AuCs<sub>2</sub>I<sub>6</sub>P (space group P4/mmm) / r²SCAN+D3(BJ) / ΔE<sub>f</sub>: -0.96 eV atom⁻¹
B<sub>2</sub>CoFe (space group I-4m2) / PBEsol / net magnetic moment μ: 0.37 Bohr magnetons per atom
ordered Hf<sub>0.25</sub>Ti<sub>0.75</sub>Si (space group Pm), biaxial ε<sub>∥</sub> = -1.5%, (001) plane / TPSS / density of states within about 0.2 eV of the Fermi energy: 0.301 states/eV per atom
C<sub>2</sub>HfN<sub>3</sub>Nb<sub>2</sub>Zr<sub>2</sub> (space group Imm2), +2.4% strain applied along the [100] axis / SCAN / calculated band-gap energy: 0.00 eV
rock-salt BaS, -1% strain applied along the [110] axis / PBEsol / strain energy: 0.662 meV atom⁻¹ / axial stress under uniaxial loading (tensile positive): -0.564 GPa
ordered AlSb<sub>0.75</sub>As<sub>0.25</sub> (space group P-43m) / PET-MAD-S 1.6 (machine-learned potential) / shear modulus (VRH average): 29.82 GPa / polycrystalline Young's modulus (Hill): 75.60 GPa / C<sub>11</sub>: 80.69 GPa / C<sub>12</sub>: 41.01 GPa / C<sub>44</sub>: 39.19 GPa
CoFe<sub>6</sub>Ni (space group Amm2) / PBEsol / net magnetic moment μ: 2.20 Bohr magnetons per atom
Au<sub>2</sub>H<sub>8</sub>SiZn (space group P3m1) / PBE+D3(BJ) / ΔE<sub>f</sub>: 0.44 eV atom⁻¹
AgAu<sub>3</sub>Pd (space group P3m1), constrained to the PdAu<sub>3</sub>In lattice / r2SCAN / average nearest-neighbor distance ⟨d<sub>NN</sub>⟩: 2.739 angstrom / avg. NN distance at the Ag site (8 neighbors): 2.925 angstrom
NiO, sheet / PBEsol / density of states within about 0.4 eV of the Fermi energy: 0.917 states/eV per atom / spin polarisation in the vicinity of the Fermi level: -40.06 % / maximum site-projected spin moment: 0.768 μ_B
calcite-type BGaO<sub>3</sub> (space group R-3c) / PET-OMat-S (machine-learned potential) / C<sub>44</sub>: 66.69 GPa / VRH Poisson's ratio: 0.270 / polycrystalline longitudinal sound velocity: 7.997 km s⁻¹ / speed of sound (shear waves, polycrystal): 4.489 km s⁻¹ / Debye temperature from elastic constants: 716.8 K
O<sub>6</sub>PbSrTi<sub>2</sub> (space group Pmm2), under biaxial strain of -2.25% in the (010) plane, other dimensions fixed / PBE (remark: doubtful) / harmonic mean of the directional hole effective masses: 0.774 m_0
GaAl2BN4 (space group P3m1) / PBEsol / cell volume per atom: 9.6 A^3/atom
ordered MnSe<sub>0.75</sub>Te<sub>0.25</sub> (space group Pmm2), -1.2% strain applied along the [100] axis / PBE / maximum site-projected spin moment: 3.923 μ_B / strain energy: 0.768 meV atom⁻¹ / axial stress under uniaxial loading (tensile positive): -0.881 GPa
InO<sub>3</sub>Sc (space group R3c) / MACE-MPA-0+D3(BJ) (machine-learned potential) / lowest zone-centre optic mode frequency (negative when imaginary): 139.8 cm-1
Zr2Si (space group R-3m) / LDA / density of states within about 0.2 eV of the Fermi energy: 0.388 states/eV per atom / average Fermi velocity: 2.816 10⁵ m/s
Nb3Se4 (space group P63/m) / vdW-DF / density of states within about 0.4 eV of the Fermi energy: 0.512 states/eV per atom
CdHg<sub>3</sub>SeTe<sub>4</sub>Zn (space group Cm), biaxial ε<sub>∥</sub> = +1.6%, (010) plane / Stillinger-Weber (force field) / strain energy: 3.736 meV atom⁻¹ / half-trace of the in-plane stress tensor (compression negative): 1.174 GPa
S<sub>3</sub>Sb<sub>2</sub>, sheet, under an in-plane biaxial strain of +2.4% / revPBE+D3(BJ) / electron effective mass m*: 0.22 m_0
ordered Si<sub>0.5</sub>Ge<sub>0.25</sub>Sn<sub>0.25</sub> (space group P3m1), biaxial ε<sub>∥</sub> = +1.6%, (11-20) plane / PBE+rVV10L / density of states within about 0.2 eV of the Fermi energy: 0.206 states/eV per atom
Cu<sub>2</sub>FeSSe<sub>2</sub> (space group P3m1), -1% strain applied along the [11-20] axis / PBEsol / ⟨ε<sub>⊥</sub>⟩: 0.384 %
ScNbO4 (space group P-4m2), on the lattice of YNbO4 / HSE06 / calculated band-gap energy: 3.27 eV; vs measured: unstrained ScNbO4 (monoclinic wolframite-type, P2/c): band gap 4.8 eV (powder, UV-vis diffuse reflectance)
O<sub>6</sub>Si<sub>2</sub>Ti (space group C222), biaxial ε<sub>∥</sub> = +1.2%, (100) plane / PBE / electron effective mass m*: 2.75 m_0
ordered Cd<sub>0.25</sub>Hg<sub>0.75</sub>Se (space group P-43m), under biaxial strain of -1.5% in the (001) plane, other dimensions fixed / PET-MAD-S 1.6 (machine-learned potential) (remark: without LO-TO splitting) / maximum zone-center phonon frequency (no LO-TO splitting): 184 cm-1